## bcc tungsten
PBEsol results
bulk modulus: 326 GPa
measured: bulk modulus = 310 GPa (bcc)

## Y2GeSiO7 in Cm
r2SCAN results
bulk modulus: 138 GPa

## HfVN<sub>2</sub> in No. 187
PET-OMAD-S (machine-learned potential) results
bulk modulus: 276 GPa

## CdTe in P6422
PBEsol results
bulk modulus: 47 GPa
measured: CdTe (4-coordinated): bulk modulus = 42 GPa

## MnFeCo<sub>2</sub> in No. 123
MACE-MPA-0 (machine-learned potential) results
bulk modulus: 193 GPa

## CaCuOS in No. 63
MACE-MPA-0 (machine-learned potential) results
remark: doubtful: it relaxed to a cell whose proportions differ from the given one's by over 8%
bulk modulus: 82 GPa

## PbCdS<sub>2</sub> in No. 123
PBE results
bulk modulus: 58 GPa

## Al3P2As in Pmm2
PBE results
bulk modulus: 77 GPa

## Ni<sub>4</sub>GeSi<sub>3</sub> in No. 6
PET-OMat-S (machine-learned potential) results
bulk modulus: 156 GPa

## L12 Pt<sub>3</sub>In in No. 221
PET-MAD-S 1.6 (machine-learned potential) results
bulk modulus: 178 GPa

## TaCu in No. 123
PET-OMAD-S (machine-learned potential) results
bulk modulus: 177 GPa

## Rb<sub>4</sub>ZrSe<sub>4</sub> in No. 215, same cell size and shape as Rb<sub>4</sub>TiSe<sub>4</sub>
MACE-MPA-0 (machine-learned potential) results
bulk modulus: 18 GPa

## KLi<sub>6</sub>Sc in No. 166
PET-OMat-S (machine-learned potential) results
bulk modulus: 10 GPa

## tetratantalum hafnium pentacarbide in No. 12
PET-MAD-S 1.6 (machine-learned potential) results
bulk modulus: 248 GPa

## Ge<sub>4</sub>Se<sub>3</sub>S in No. 221
PBE results
bulk modulus: 59 GPa

## tellurium in No. 152
LDA results
bulk modulus: 40 GPa
measured: bulk modulus = 23 GPa (measurement temperature between 1 and 300 K)

## GaAl<sub>3</sub>Sb<sub>4</sub> in No. 38
r2SCAN results
bulk modulus: 55 GPa

## wurtzite InN in P63mc
PBE results
bulk modulus: 112 GPa
measured: bulk modulus = 126 GPa (powder)

## MgZnSSe in No. 160
LDA results
bulk modulus: 85 GPa

## AgCu2Sb in P3m1
PET-MAD-S 1.6 (machine-learned potential) results
bulk modulus: 83 GPa

## 1T-TaS2 in P-3m1
PBE+D3(BJ) results
bulk modulus: 53 GPa

## cubic perovskite AlBiO<sub>3</sub>
revPBE results
bulk modulus: 179 GPa

## TiGa<sub>3</sub>N<sub>4</sub> in No. 221
GFN1-xTB (tight binding) results
bulk modulus: 118 GPa

## Cu2Al2S3Se in C2
PET-OMat-S (machine-learned potential) results
bulk modulus: 77 GPa

## copper indium telluride in No. 122
PET-OMAD-S (machine-learned potential) results
bulk modulus: 48 GPa
measured: bulk modulus = 45.4 GPa

## La<sub>2</sub>ScGaO<sub>6</sub> in No. 187
SevenNet-0 (machine-learned potential) results
bulk modulus: 141 GPa

## Sn<sub>5</sub>Ge<sub>3</sub> in No. 215
PBE results
bulk modulus: 43 GPa

## cobalt in No. 225
PBEsol results
bulk modulus: 241 GPa
measured: bulk modulus = 187 GPa (fcc)

## BaSrCdAs<sub>2</sub> in No. 156
PBEsol results
bulk modulus: 42 GPa

## Ni<sub>2</sub>InSb in No. 51
PET-OMat-S (machine-learned potential) results
bulk modulus: 104 GPa

## Cd<sub>2</sub>HgS<sub>2</sub>Se in No. 44
Stillinger-Weber (force field) results
bulk modulus: 59 GPa

## SrSnHf<sub>2</sub>O<sub>6</sub> in No. 123
PBE results
bulk modulus: 165 GPa